Simulation summary

| formula | symmetry | functional | result | expt. |
|---|---|---|---|---|
| NbRh2Zn | Pmmn | r2SCAN | volume 14.6 Å³ per atom | - |
| CaIn2F6 | C2/c | r2SCAN | gap slope with pressure 23.9 meV/GPa; calculated gap slope with log volume -1.64 eV; calculated least direct gap slope with log volume -1.96 eV; hydrostatic bulk modulus 68.5 GPa | - |
| La3Ir4Al7 | C2/m | r2SCAN | unscreened plasma energy of free electrons 3.32 eV; least unscreened plasma energy over polarisations 2.17 eV; lowest plasmon 15.02 eV; plasmonic quality −ε1/ε2 at 633 nm 0.15; sunlight absorbed by an opaque piece 39 %; daylight through a 10 nm film 23 % | - |
| Mg2Cu | I4/mcm | r2SCAN | energy of formation -0.09 eV per atom | Mg2Cu (Fddd): formation enthalpy = -28.65 kJ/mol (calorimetry) |
| NiPd5 | R32 | r2SCAN | volume 14.5 Å³ per atom | - |
| Sc2MgZn16 | R3m | r2SCAN | nearest neighbours (Zn–Zn) 2.48 Å; nearest neighbours (Mg–Zn) 2.69 Å; nearest neighbours (Sc–Zn) 2.89 Å | - |
| Ba2LaVO6 | Fm-3m | r2SCAN | electrons per atom (filled shells, Ba 5p) 5.9; band centre from the valence band top (filled shells, Ba 5p) -11.16 eV; electrons per atom (filled shells, La 5d) 1.4; band centre from the valence band top (filled shells, La 5d) -2.43 eV; electrons per atom (filled shells, La 4f) 0.3; band centre from the valence band top (filled shells, La 4f) -1.36 eV | - |
| CsMg4Sb3 | P4/mmm | HSE06 | calculated band gap 1.43 eV | - |
| ScHfAl2 | P4/mmm | r2SCAN | absorption of a small sphere in water (400 to 700 nm) 16 μm²/μm³; absorption of a small sphere in water (700 to 1350 nm) 6.3 μm²/μm³ | - |
| RuPd2Pt9 | P4/mmm | r2SCAN | quadrupole coupling size (Pd) 10.6 MHz; highest NQR line (Pd) 3.16 MHz | - |
| Hf3Si2 | P4/mbm | r2SCAN | plasma frequency 3.55 eV; rms Fermi velocity 3.65 ×10⁵ m/s; resistivity times mean free path 14.9 ×10⁻¹⁶ Ω m²; lowest plasma frequency 3.28 eV; highest plasma frequency 4.04 eV; resistivity times mean free path along best axis 11.4 ×10⁻¹⁶ Ω m² | - |
| Ti2MoAl2 | C2/m | r2SCAN | unscreened plasma energy of free electrons 3.26 eV; least unscreened plasma energy over polarisations 2.91 eV; lowest plasmon 18.01 eV; sunlight absorbed by an opaque piece 40 %; daylight through a 10 nm film 18 %; width of hyperbolic range 0.00 eV | - |
| NpTiI6 | P-31m | HSE06 | calculated band gap 1.94 eV | - |
| CaLa2As3 | P-3m1 | r²SCAN+rVV10 | volume 28.6 Å³ per atom | - |
| Ce2SnO2 | I4/mmm | r2SCAN | states at Fermi level with spin-orbit coupling 0.47 per eV per atom | - |
| LaRhAuSn2 | P4/nmm | r2SCAN | electrons per atom (filled shells, Au 5d) 9.6; band centre from the Fermi level (filled shells, Au 5d) -4.81 eV; electrons per atom (filled shells, Sn 5s) 1.4; band centre from the Fermi level (filled shells, Sn 5s) -7.73 eV; electrons per atom (filled shells, Sn 5p) 2.7; band centre from the Fermi level (filled shells, Sn 5p) -2.93 eV | - |